{"compound": "cubic TiAg2Al", "space_group": "Fm-3m, #225", "method": "r²SCAN", "enthalpy of formation [eV atom⁻¹]": -0.07}
{"compound": "rhombohedral Al5N2P3", "space_group": "R3m, #160", "method": "GAM", "enthalpy of formation [eV atom⁻¹]": 0.06}
{"compound": "CsNdO2", "space_group": "R-3m", "method": "PBEsol", "enthalpy of formation [eV atom⁻¹]": -2.61}
{"compound": "monoclinic Ru2O5", "space_group": "C2/m, #12", "method": "LDA", "remark": "doubtful: it includes the strain energy of another functional's geometry", "enthalpy of formation [eV atom⁻¹]": -1.21}
{"compound": "monoclinic Rb2BaThSe4", "space_group": "P2/m, #10", "method": "rev-vdW-DF2", "remark": "doubtful: it includes the strain energy of another functional's geometry", "enthalpy of formation [eV atom⁻¹]": -1.72}
{"compound": "cubic Ba2LuVO6", "space_group": "Fm-3m, #225", "method": "vdW-DF-C09", "remark": "doubtful: it includes the strain energy of another functional's geometry", "enthalpy of formation [eV atom⁻¹]": -3.31}
{"compound": "orthorhombic NbW2Si6", "space_group": "C222, #21", "method": "PET-MAD-S 1.6 (machine-learned potential)", "enthalpy of formation [eV atom⁻¹]": -0.33}
{"compound": "CoGe", "space_group": "Pnma", "method": "optB88-vdW", "enthalpy of formation [eV atom⁻¹]": -0.19}
{"compound": "tetragonal LaAu4Ag2", "space_group": "I4/mmm, #139", "method": "r²SCAN", "enthalpy of formation [eV atom⁻¹]": -0.48}
{"compound": "rhombohedral KAlSe2", "space_group": "R-3m, #166", "method": "SCAN", "enthalpy of formation [eV atom⁻¹]": -1.17}
{"compound": "InSb3STe5", "space_group": "Pm", "method": "rVV10", "enthalpy of formation [eV atom⁻¹]": -0.18}
{"compound": "tetragonal AgMn2InTe4", "space_group": "I-42m, #121", "method": "HSE06", "enthalpy of formation [eV atom⁻¹]": -0.57}
{"compound": "SnZn3TeSe3", "space_group": "Pm", "method": "AM05", "enthalpy of formation [eV atom⁻¹]": -0.44}
{"compound": "orthorhombic La2AuGe", "space_group": "Amm2, #38", "method": "PBEsol", "enthalpy of formation [eV atom⁻¹]": -0.81}
{"compound": "ZrPd3", "space_group": "Pm-3m", "method": "r²SCAN-L", "enthalpy of formation [eV atom⁻¹]": -0.76, "experimental value": "ZrPd3 (P63/mmc): formation enthalpy -338 kJ/mol, or -0.875 eV per atom"}
{"compound": "tetragonal AgHg2BTe4", "space_group": "I-4, #82", "method": "AM05", "enthalpy of formation [eV atom⁻¹]": 0.02}
{"compound": "trigonal Al6P2AsSb3", "space_group": "P3m1, #156", "method": "rSCAN", "remark": "doubtful: it includes the strain energy of another functional's geometry", "enthalpy of formation [eV atom⁻¹]": -0.43}
{"compound": "monoclinic KHClI", "space_group": "Pm, #6", "method": "SCAN+rVV10", "enthalpy of formation [eV atom⁻¹]": -1.20}
{"compound": "trigonal Cd3Zn3S5Se", "space_group": "P3m1, #156", "method": "PBEsol", "enthalpy of formation [eV atom⁻¹]": -0.69}
{"compound": "Sr3As2", "space_group": "P-3m1", "method": "LDA", "enthalpy of formation [eV atom⁻¹]": -1.15, "experimental value": "Sr3As2 (phase not stated): formation enthalpy -147.3 kcal/mol (298 K)"}
{"compound": "rhombohedral GeSi13", "space_group": "R3m, #160", "method": "LDA", "remark": "doubtful: it includes the strain energy of another functional's geometry", "enthalpy of formation [eV atom⁻¹]": 0.01}
{"compound": "MgCd2Zn3Te6", "space_group": "P3m1", "method": "PET-OMat-S (machine-learned potential)", "enthalpy of formation [eV atom⁻¹]": -0.52}
{"compound": "rhombohedral Hf2PtNiGe2", "space_group": "R3m, #160", "method": "LDA", "enthalpy of formation [eV atom⁻¹]": -0.90}
{"compound": "orthorhombic ordered Cd0.5Hg0.5S", "space_group": "Pmc21, #26", "method": "PBEsol", "enthalpy of formation [eV atom⁻¹]": -0.42}
{"compound": "HfTaW2C4", "space_group": "Cmmm", "method": "SevenNet-l3i5 (machine-learned potential)", "enthalpy of formation [eV atom⁻¹]": -0.31}
{"compound": "Y2CuPd", "space_group": "Fm-3m", "method": "vdW-DF3-opt2", "enthalpy of formation [eV atom⁻¹]": -0.59}
{"compound": "Cd4SSe2Te", "space_group": "R3m", "method": "LDA", "enthalpy of formation [eV atom⁻¹]": -0.42}
{"compound": "monoclinic Rb2TiF4Cl2", "space_group": "C2/m, #12", "method": "r²SCAN+D3(BJ)", "remark": "doubtful: it includes the strain energy of another functional's geometry", "enthalpy of formation [eV atom⁻¹]": -3.07}
{"compound": "cubic TiV2Ir", "space_group": "F-43m, #216", "method": "vdW-DF-cx", "enthalpy of formation [eV atom⁻¹]": -0.50}
{"compound": "TaZr2W2Mo", "space_group": "Amm2", "method": "PBEsol", "enthalpy of formation [eV atom⁻¹]": 0.07}
{"compound": "CuGa3P2Se2", "space_group": "P-4m2", "method": "PBEsol", "enthalpy of formation [eV atom⁻¹]": -0.42}
{"compound": "delafossite copper gallium oxide", "method": "r²SCAN", "enthalpy of formation [eV atom⁻¹]": -1.51}